Calculated properties

1. rock-salt lanthanum monoselenide, La_{i}^0 center, 32-atom host supercell: r²SCAN maximum displacement of a host atom from its unrelaxed position 0.361 Å
2. rock-salt muriate of potash(110) (Fm-3m, No. 225), 11.3 Å slab: GGA-PBE ionization potential (IP) 5.77 eV [measured: KCl (Fm-3m): ionisation energy 8.6 eV (slow-electron absorption)]
3. open-framework Si (Si24) (Cmcm), neutral Si vacancy (site 2 of 3), 36-atom cell, from the pure elements: rSCAN (remark: doubtful: it includes the strain energy of another functional's geometry) ΔE_f 4.19 eV
4. KMgBi intermetallic, (100)-oriented film, ~7 Å thick, indexed on the ordered crystal's axes, outermost K replaced by In: r²SCAN ionization potential (IP) 4.64 eV
5. GaAl5P2As4 (Cm): HSE06@PBE calculated minimum vertical band gap 2.358 eV
6. Cd9TeSe8 (Cm, No. 8), dopants close together: GGA-PBEsol calculated maximum gap around the Fermi energy 0.395 eV, calculated electronic gap between occupied and empty levels 0.395 eV
7. ScZn3 (P63/mmc), Hf substituting for Sc, 25% Hf: GGA-PBE mean density of states in a window of roughly ±0.4 eV centred on E_F 0.446 states/eV per atom
8. Mo (Im-3m), (111) surface, 7.2 Å film: GGA-PBEsol mean density of states in a window of roughly ±0.2 eV centred on E_F 0.942 states/eV per atom
9. Ta8B3C (P422, No. 89): TPSS mean density of states in a window of roughly ±0.4 eV centred on E_F 0.445 states/eV per atom
10. Li4Mg4As3P (P-43m): MS2 (remark: doubtful: it includes the strain energy of another functional's geometry) E_mix (ref. LiMgP and LiMgAs, both F-43m) 2.833 meV per atom
11. ordered Sn0.5Si0.5O2(010) (Cmmm, No. 65), 6.5 Å slab: PBEsol+D3 conduction band minimum below the vacuum level 6.02 eV
12. Zn2SSe (P3m1), (11-20) surface, 7.8 Å film: GGA-PBEsol specific surface energy 0.39 J/m2
13. ordered W0.125Mo0.875N (P-6m2, No. 187): GGA-PBEsol mean density of states in a window of roughly ±0.4 eV centred on E_F 0.394 states/eV per atom
14. ordered In0.5Ga0.5S0.75Se0.25 (P3m1, No. 156), V_{In}^0 center (next to 1 Ga and 3 Se), 32-atom cell, chemical potentials of the pure elements: LDA (remark: doubtful: it includes the strain energy of another functional's geometry) ΔE_f 2.73 eV
15. NiAs-type PtPb(10-10), 14.9 Å slab: SevenNet-0 (machine-learned potential) specific surface energy 0.47 J/m2
16. tantalum disulphide (TaS2) (R-3m, No. 166), freestanding sheet, number of layers: 3: PBE+D3(BJ) electron work function 5.09 eV [measured: TaS2 (P63/mmc): work function 5.6 eV]
17. Ti2CN(110) (P4/mmm, No. 123), 8.5 Å slab: PW91 specific surface energy 1.49 J/m2
18. ordered SnS1.5Se0.5 (Cm, No. 8), freestanding sheet, number of layers: 2: PBE0@PBE calculated minimum vertical band gap 2.480 eV
19. ordered AlP0.2As0.8 (R3m, No. 160): rev-vdW-DF2 (remark: doubtful: it includes the strain energy of another functional's geometry) enthalpy of formation -0.52 eV per atom
20. LaYTa2O8 (P2): vdW-DF calculated maximum gap around the Fermi energy 3.942 eV, calculated electronic gap between occupied and empty levels 3.942 eV
21. Si2CGe(100) (Pmn2_1, No. 31), 10.0 Å slab: optB88-vdW (remark: doubtful: it includes the strain energy of another functional's geometry) specific surface energy 0.59 J/m2
22. iron nickel boride FeNiB2 (Pmn2_1, No. 31): r²SCAN mean density of states in a window of roughly ±0.4 eV centred on E_F 0.375 states/eV per atom
23. CoCu (C2/m): GGA-PBE enthalpy of formation 0.17 eV per atom
24. Y2ScGaN4 (C2/m): PET-OMat-S (machine-learned potential) frequency of the highest optical mode at Γ in the computed cell 609.7 1/cm
25. epsilon-indium(II) selenide: PBE0 calculated maximum gap around the Fermi energy 1.695 eV, calculated electronic gap between occupied and empty levels 1.695 eV [measured: band gap 1.31 eV (4 K, near-band-edge photoluminescence peak)]
26. CrFe2, (10-10) film, about 10 Å thick ({211} on the underlying cubic axes): r²SCAN (remark: doubtful) mean density of states in a window of roughly ±0.2 eV centred on E_F 0.835 states/eV per atom, spin polarisation in the vicinity of the Fermi level 9.57 %, maximum spin magnetic moment on a single atom 2.716 Bohr magnetons
27. ordered LiCl0.5Br0.5(110) (P4/mmm, No. 123), 5.3 Å slab: GGA-PBE average nearest-neighbor distance 2.513 Å, film thickness (nucleus to nucleus) 3.050 Å, separation of the closest pair of atoms 2.388 Å
28. L12 Fe3Ge(111), 6.3 Å slab: LDA (remark: doubtful) mean density of states in a window of roughly ±0.2 eV centred on E_F 0.789 states/eV per atom, spin polarisation in the vicinity of the Fermi level -54.33 %
29. tantalum vanadium silicide TaVSi4 (F222, No. 22): r²SCAN V/N 13.6 A^3/atom
30. GeSi5 (Cmc2_1, No. 36), Si_{Ge}^0 center, 36-site supercell, μ_Ge at the Ge-rich limit: LDA (remark: doubtful: it includes the strain energy of another functional's geometry) ΔE_f -0.17 eV
31. GeSi2N4 (Pm, No. 6), V_{N}^0 center (site 5 of 8), 28-atom cell, chemical potentials of the pure elements: RPBE (remark: doubtful: it includes the strain energy of another functional's geometry) ΔE_f 4.01 eV
32. SnGeSb4Te8 (R-3m): rev-vdW-DF2 enthalpy of formation -0.15 eV per atom